Simulation summary

* SiS2-type beryllium dibromide: PBE+D3(BJ) a-axis length 5.505 angstrom, lattice parameter b 10.42 angstrom, unit-cell parameter c 5.499 angstrom, ρ_calc 3.554 g/cm³, mean distance to the closest neighbouring atom 2.189 angstrom, shortest Be nearest-neighbour distance 2.189 angstrom [lab value: a = 5.569, b = 10.405, c = 5.543 Å (diffraction, on the paper's own axes), density 3.47 g/cm³ (298 K)]
* InAlAsSb (Pmm2), (100) biaxial strain, ε = -3%: PBE a-axis length 4.454 angstrom, lattice parameter b 4.245 angstrom, unit-cell parameter c 11.95 angstrom, ρ_calc 4.976 g/cm³, mean distance to the closest neighbouring atom 2.606 angstrom, shortest As nearest-neighbour distance 2.495 angstrom